{"formula": "tetragonal GeS2", "sg": "I-42d, #122", "xc": "r2SCAN+rVV10", "magnetization M [μB per atom]": 0.00}
{"formula": "PbV2O6", "sg": "C2/m", "xc": "r2SCAN+U", "average volume per atom [Å³ per atom]": 13.1}
{"formula": "LaAuSi (10-12)", "sg": "P63/mmc, #194", "xc": "PBE", "E_vac − E_F [eV]": 3.42}
{"formula": "orthorhombic CaGe2O5", "xc": "r2SCAN", "crystallographic density D_x [g/cc]": 5.08, "cohesive energy [eV per atom]": 5.29, "experiment": "CaGe2O5 (phase not stated): density = 4.86 g/cm³"}
{"formula": "Pt3Tl", "sg": "Pm-3m", "case": "(111) surface", "xc": "r2SCAN+rVV10", "surface formation energy [J/m2]": 1.46}
{"formula": "Mg2B2O5", "sg": "P-1", "xc": "r2SCAN", "r2SCAN-calculated ε_inf": 2.69}
{"formula": "CuBr with 10% CuI, doped with 10^17.9 cm⁻³ Li, grown at 200 °C with anion share 0.95", "xc": "HSE (33% exact exchange) defect energies with mass action", "log10 of the free hole concentration p in cm⁻³": 18.98, "log₁₀ of the concentration of compensating charges in cm⁻³": 12.05, "log10 dopant solubility [cm^-3]": 21.49, "chemical-potential supersaturation [eV]": -0.337}
{"formula": "K7Bi9O24", "sg": "Pm, #6", "case": "non-spin-polarized", "xc": "r2SCAN", "average volume per atom [Å³ per atom]": 14.8}
{"formula": "ReMn2Ir3", "sg": "P4/mmm", "xc": "r2SCAN", "average volume per atom [Å³ per atom]": 14.0}
{"formula": "Ni2Ga", "sg": "P2/m, #10", "xc": "r2SCAN", "average volume per atom [Å³ per atom]": 11.4}
{"formula": "HfO2: the (−111) surface of monoclinic HfO2 with 2 F and 2 H added, and 1 O removed, structure 748ee1", "xc": "PBEsol", "E − E_initial [eV]": -2.32}
{"formula": "C49 HfSi2", "xc": "r2SCAN", "average volume per atom [Å³ per atom]": 16.2, "experiment": "volume = 16.23 Å³/atom (diffraction)"}